{"formula": "AlIn3Se4", "sg": "No. 8", "xc": "HSE06+D3(BJ)", "remark": "doubtful: it includes the strain energy of another functional's geometry", "InSe–AlSe mixing energy (R3m endmembers as reference) [meV/atom]": 5.17}
{"formula": "AgHg2BSe4", "sg": "I-4", "case": "(100) surface, 11.5 Å film", "xc": "GGA-PBEsol", "electron affinity χ [eV]": 4.9}
{"formula": "β-copper(I) gallium oxide", "case": "Zn substituting for Cu, 1 in 8", "xc": "HSE", "calculated maximum gap around the Fermi energy [eV]": 0.491, "calculated gap between the highest occupied and lowest unoccupied levels [eV]": 0.000, "measured": "undoped CuGaO2 (Pna21): band gap 1.47 eV (powder, diffuse reflectance absorption edge)"}
{"formula": "Li4NbFe3O12", "sg": "No. 3", "case": "Co substituting for Fe (site 2 of 3), 1 in 6", "xc": "r²SCAN", "remark": "not the ground state", "lattice parameter a [Å]": 4.823, "unit-cell parameter b [Å]": 8.127, "unit-cell parameter c [Å]": 4.849, "mean distance between the dopant and its 6 nearest neighbours [Å]": 1.839, "ΔV_atom/V_atom [%]": 0.029}
{"formula": "Cd6SSe2Te3", "sg": "No. 8", "case": "neutral missing Se atom (site 2 of 2), 36-atom cell", "xc": "HSE", "calculated maximum gap around the Fermi energy [eV]": 1.529, "calculated gap between the highest occupied and lowest unoccupied levels [eV]": 1.529}
{"formula": "Pd4Cu (110)", "sg": "No. 139", "case": "7.7 Å film", "xc": "GGA-PBEsol", "surface energy per unit area [J/m^2]": 1.9}
{"formula": "SrTcO3 (100)", "sg": "No. 12", "case": "12.2 Å film", "xc": "GGA-PBEsol", "valence band maximum below the vacuum level [eV]": 3.5}
{"formula": "Ba5Sr4Mg", "sg": "No. 123", "xc": "r²SCAN", "average DOS within approximately ±0.2 eV of the Fermi level [states/eV per atom]": 1.283}